Calculated properties

| crystal | space group | case | theory | result | experiment |
|---|---|---|---|---|---|
| ZrSnSe₂S₂ | - | atomically thin sheet | GGA-PBEsol | electronic DOS in a window of about ±0.2 eV centered on the Fermi energy 0.178 states/eV per atom | - |
| CuAu-type NiPt | - | - | GGA-PBEsol | elastic tensor component C12 159.3 GPa; elastic tensor component C13 199.4 GPa; elastic tensor component C33 306.5 GPa; elastic tensor component C44 136.5 GPa; largest on-site spin moment 0.644 μB; Poisson's ratio (Voigt–Reuss–Hill average) 0.317 | Ni0.5Pt0.5 (alloy, Fm-3m): ordered moment = 0.28 μB (for Ni, magnetic diffuse neutron scattering) |
| CoZnO₃ | R3̄ | under uniaxial strain of +0.5% in the [0001] direction | GGA-PBEsol | mean atomic volume 9.3 A^3/atom | - |
| CuPt-ordered Ga2PAs | R3m | - | WC | heat of formation -0.35 eV per atom | - |